{"compound": "rhombohedral Sc₄Pt₃Sn", "space_group": "R3̄m", "method": "r²SCAN", "volume-specific absorption cross-section σ_abs/V of a small sphere in H₂O (400–700 nm) [μm²/μm³]": 21, "volume-specific absorption cross-section σ_abs/V of a small sphere in H₂O (700–1350 nm) [μm²/μm³]": 6.2}
{"compound": "trigonal IrCu₂Zn₆", "space_group": "P3̄m1", "method": "r²SCAN", "main component Vzz of the EFG tensor at Cu [×10²¹ V/m²]": 0.01}
{"compound": "orthorhombic CsLiBaF₄", "space_group": "Cmcm", "method": "r2SCAN shifted to the HSE06 gap", "refractive index for 589 nm light polarised parallel to the a-axis": 1.55, "refractive index for 589 nm light polarised parallel to the b-axis": 1.55, "index of refraction along c at a wavelength of 589 nm": 1.54}
{"compound": "monoclinic Li₃LaI₆", "space_group": "C2", "method": "r2SCAN shifted to the HSE06 gap with spin–orbit coupling", "direct-transition absorption onset at α = 1 × 10⁴ cm⁻¹ [eV]": 3.96, "calculated absorption threshold measured from the band-gap energy [eV]": 0.27, "direct-transition absorption onset at α = 10 × 10⁴ cm⁻¹ [eV]": 4.31, "direct absorption coefficient at 589 nm [per μm]": 0.00, "ideal solar conversion efficiency of a 0.5 micron thick PV cell without phonon-assisted absorption [%]": 0.1}
{"compound": "monoclinic K₃NaAu₂As₂", "space_group": "Pm", "method": "r2SCAN with spin–orbit coupling", "SOC-corrected r2SCAN band gap [eV]": 0.95}
{"compound": "monoclinic ordered SnSe₀.₂₅S₀.₇₅", "space_group": "Pm", "method": "r2SCAN with spin–orbit coupling", "SOC-corrected r2SCAN band gap [eV]": 0.85, "measured": "SnSe0.25S0.75 (alloy, orthorhombic, Pnma): smallest direct gap = 1.2 eV (film, UV-Vis transmission)"}
{"compound": "monoclinic K₂Pu₂O₇", "space_group": "P2₁/m", "method": "r2SCAN+U", "first-neighbor distance r(Pu–O) [Å]": 1.80, "first-neighbor distance r(K–O) [Å]": 2.65}
{"compound": "Li2AgP4O12", "space_group": "P-1", "method": "r2SCAN shifted to the HSE06 gap", "refractive index for 589 nm light polarised at an angle of 49° to the a-axis": 1.58, "principal index of refraction at λ = 589 nm with vibration direction 47° from c": 1.73, "refractive index n at 38° from [010] (λ = 589 nm)": 1.90}